Simulation summary

Formula & Space group & System & Functional & Remark & Result & expt. \\
\hline
tin zinc telluride SnZnTe$_2$ & - & ultrathin sheet & GGA-PBEsol & - & mean nearest-neighbor separation 2.675 Å; thickness excluding van der Waals radii 3.162 Å; a-axis lattice constant 4.317 Å; unit-cell parameter b 4.604 Å; average distance from the Zn site to its 3 nearest neighbors 2.586 Å & - \\
Zn$_2$SSe & No. 115 & +3% isotropic strain within the (001) plane & Stillinger-Weber (force field) & - & ΔE vs. the undeformed cell 11.85 meV atom⁻¹; avg. in-plane stress (+ = tension) 2.919 GPa & - \\
tungsten rhenium sulfide WReS$_4$ & No. 187 & - & r²SCAN & - & average DOS within approximately ±0.2 eV of the Fermi level 0.565 states/eV per atom & - \\
tantalum oxide TaO$_2$ & - & ultrathin sheet & GGA-PBE & without LO-TO splitting & ω$_{max}$(Γ) 591 cm-1 & - \\
Sn3Bi2 & P-3m1 & - & GGA-PBE & - & enthalpy of formation 0.10 eV atom⁻¹ & - \\
rock-salt BN & - & - & r²SCAN & - & G$_H$ 328.0 GPa; VRH Young's modulus 772.5 GPa; C11 542.1 GPa; C12 327.7 GPa; C44 662.5 GPa & BN (cubic, F-43m): shear modulus = 405 GPa (polycrystal, 298 K); BN (α, P63/mmc): Young's modulus = 84.83 GPa (ceramic, 298 K, hot-pressed, parallel to pressing direction) \\
intermetallic NbW & No. 221 & - & GGA-PBEsol & - & enthalpy of formation -0.05 eV atom⁻¹ & - \\
cristobalite-type GeO$_2$ & No. 92 & +2% isotropic strain within the (001) plane & GGA-PBE & - & volume 16.2 Å³ per atom & unstrained GeO2 (P42/mnm): volume = 9.21 Å³/atom (diffraction) \\
Mg$_2$Cd$_2$SeTe$_3$ & No. 8 & uniaxial strain ∥ [001]: -1.6% & r²SCAN & - & maximum first-shell bond length around selenium 2.695 Å; average lateral strain 0.529 % & - \\
intermetallic Ag$_3$CuAu$_2$Sn$_2$ & No. 6 & - & PET-OMat-S (machine-learned potential) & - & enthalpy of formation -0.04 eV atom⁻¹ & - \\
Bi & No. 129 & at 3 gigapascals & GGA-PBE & - & volume 32.9 Å³ per atom & Bi (R-3m) at ambient pressure: volume = 35.39 Å³/atom (diffraction) \\
nickel silicide NiSi$_2$ & No. 225 & - & PET-OMat-S (machine-learned potential) & - & volume 13.3 Å³ per atom & volume = 13.17 Å³/atom (diffraction) \\
TiSiC$_2$ & No. 186 & - & SevenNet-l3i5 (machine-learned potential) & - & softest optical mode frequency at q = 0 (negative if unstable) 87.63 cm-1 & - \\
GeSiO$_4$ & No. 5 & - & GGA-PBE & - & calculated smallest direct gap 4.193 eV & - \\
Zn$_2$SeTe & No. 160 & uniaxial strain ∥ [0001]: +1% & Stillinger-Weber (force field) & - & ΔE vs. the undeformed cell 0.760 meV atom⁻¹; stress along the uniaxial loading direction (positive for tension) 0.922 GPa & - \\
rhombohedral Al4C3 & R-3m & +2% uniaxial strain along [0001], other dimensions held & GGA-PBE & - & calculated smallest direct gap 1.987 eV & - \\
Hf$_2$ZrS$_2$Se$_4$ & - & ultrathin sheet, uniaxially strained in-plane by +0.75%, normal to a shortest lattice vector & r²SCAN & doubtful & CBM depth below vacuum 4.97 eV & - \\
Ag$_2$PbGeTe$_4$ & No. 40 & -0.8% isotropic strain within the (001) plane & r²SCAN & doubtful & hole conductivity effective mass (directional harmonic mean) 0.291 m₀ & - \\
titanium niobium oxide TiNbO$_4$ & No. 65 & uniaxial strain ∥ [100]: -2.25% & GGA-PBEsol & - & a-axis lattice constant 6.471 Å; unit-cell parameter b 6.740 Å; unit-cell parameter c 2.985 Å; theoretical density 5.224 g/cm³; mean nearest-neighbor separation 1.968 Å; shortest Nb–X distance (X in the first shell) 1.977 Å & - \\
Pb2HfZrO6 & P4/mmm & - & LDA & doubtful & electron band mass 0.27 m₀ & - \\
Cd2Mg2S3Te & P3m1 & - & r²SCAN+D3(BJ) & doubtful: it includes the strain energy of another functional's geometry & enthalpy of formation -1.14 eV atom⁻¹ & - \\
B$_3$AlN$_2$P$_2$ & No. 156 & - & PET-OMat-S (machine-learned potential) & - & volume 10.2 Å³ per atom & - \\
zircon-type GdVO$_4$ & - & -2% isotropic strain within the (110) plane & LAK & - & electron band mass 1.13 m₀ & - \\
sodium iron oxide NaFe$_5$O$_8$ & No. 166 & - & r²SCAN & - & magnetic moment 0.36 Bohr magnetons per atom & - \\